First-principles data

| compound | symmetry | case | method | result | observed |
|---|---|---|---|---|---|
| hexagonal Mg14SnBi | P-6m2, hexagonal | - | r2SCAN | E_f -0.04 eV atom⁻¹ | - |
| orthorhombic Dy3Al4 | Immm, orthorhombic | - | r2SCAN, for the best-conducting or the mean polarisation | energy of the first plasmon for the polarisation of highest conductivity or averaged over polarisations 14.25 eV | - |
| tetragonal HgBeTe2 | I-42d, tetragonal | - | r2SCAN | LTC in the direction of easiest heat flow at 300 K from the phonon Boltzmann equation at the r2SCAN level 1.72 W/m-K | - |
| CdGa4As4S | Cm | - | r2SCANh | average volume per atom 23.1 Å³/atom | - |
| HfMnGe | Pnma | - | r2SCAN | modulus of rigidity 88 GPa; E 216 GPa | - |
| tetragonal Hf2Pd3Zn | P4mm, tetragonal | (001) surface | r2SCAN | surface energy σ 1.94 J m⁻² | - |
| tetragonal Al2GeSe | P-4m2, tetragonal | - | HSE06 | computed electronic band gap 1.20 eV | - |
| rhombohedral Na2N2F | R-3m, rhombohedral | - | r2SCAN | phonon-limited resistivity at 300 K along the most conductive direction (r2SCAN) 34.77 μΩ cm | - |
| ilmenite CdTiO3 | R-3 | (10-14) surface | r2SCAN | surface energy σ 0.92 J m⁻² | - |
| YMn3Al4O12 | Im-3 | - | PBEsol+DMFT at 600 K with no U on the anions | E(α = 5 μm⁻¹) in DMFT (insulator) 3.5 eV; absorption coefficient at a wavelength of 633 nm from dynamical mean-field theory 0.0 per μm; reflectivity at 633 nm (DMFT) 15 %; Eg (paramagnetic, DMFT optics) 2.5 eV; solar absorptance αs of the 200 nm insulating film (DMFT) 6 % | - |
| tetragonal CdP2 | I4122, tetragonal | - | r2SCAN+rVV10 | lattice thermal conductivity along the a axis at 300 K from the Boltzmann transport equation with r2SCAN 4.54 W/m-K; κ_lat,b (300 K, BTE, r2SCAN) 4.54 W/m-K; κL,c(300 K) from DFT (r2SCAN) + phonon BTE 7.60 W/m-K; phonon mean free path at 50% cumulative lattice thermal conductivity at 300 K (BTE, r2SCAN) 103.7 nm; r2SCAN-BTE orientationally averaged lattice thermal conductivity at 300 K in the isotopically pure limit 5.66 W/m-K; relative weight of four-phonon processes in the scattering of heat-conducting phonons at 300 K (r2SCAN Boltzmann transport) 8.4 % | CdP2 (P43212): thermal conductivity = 15 W/(m K) (single crystal, 300 K) |
| La4GeTe3 | I4/mmm | - | r2SCAN | calculated density 6.25 g/cm³; energy above the lowest-energy combination of other phases 23 meV per atom; atomisation energy per atom 4.99 eV atom⁻¹; density of states at the Fermi energy 0.45 per eV per atom | - |
| β-KSiH3 | - | - | HSE06 | computed electronic band gap 3.30 eV | - |
| monoclinic Ba2LaNbO6 | C2/m, monoclinic | - | DD-RSH-CAM with spin-orbit coupling | offset of the lowest direct gap above the band gap calculated with DD-RSH-CAM 0.08 eV | - |
| Y5HfN4 | C2/m | - | r2SCAN | modulus of rigidity 77 GPa; E 189 GPa | - |
| rhombohedral Mg3Si9B36C | R3m, rhombohedral | - | r2SCAN | E_f -0.14 eV atom⁻¹ | - |